| Crystal | Symmetry | measured | Theory | Enthalpy of formation [eV atom⁻¹] |
|---|---|---|---|---|
| Ti6N | P-31m | - | r²SCAN-L | -0.6 |
| ordered ZnS0.2Se0.8 | R3m | - | PBEsol | -0.7 |
| NbRu3Co2 | P-6m2 | - | AM05 | 0.2 |
| Ca2ThTe2S2 | Cmmm | - | SevenNet-0 (machine-learned potential) | -1.7 |
| YIr | P63/mmc | YIr (Pm-3m): formation enthalpy -132 kJ/mol (powder, direct synthesis calorimetry at 1473 K) | LDA | -0.7 |
| CsAsS2 | R-3m | - | HSE06 | -0.4 |
| RhLiCu4 | F-43m | - | optB86b-vdW | 0.0 |
| HfAuZn2 | Fm-3m | - | PBEsol | -0.2 |
| BaSi2 | P63mc | BaSi2 (Pnma): formation enthalpy -36.6 kcal/mol (298 K) | PET-MAD-S 1.6 (machine-learned potential) | -0.4 |
| tetragonal Cu2CdGeSe4 | - | - | PBEsol | -0.3 |
| BP | P-6m2 | BP (F-43m): formation enthalpy -115.5 kJ/mol, or -0.5984 eV/atom (298 K, fluorine combustion calorimetry) | PET-OMat-S (machine-learned potential) | 0.9 |
| ScPdP | F-43m | - | WC | -1.1 |
| WV2 | Fd-3m | - | RPA@r²SCAN | 0.0 |
| NbWGe2Si2 | P4mm | - | revTPSS | -0.4 |
| Be2PbSiP4 | I-4 | - | r2SCAN | -0.3 |
| ScNbCo4 | F-43m | - | r2SCAN | -0.1 |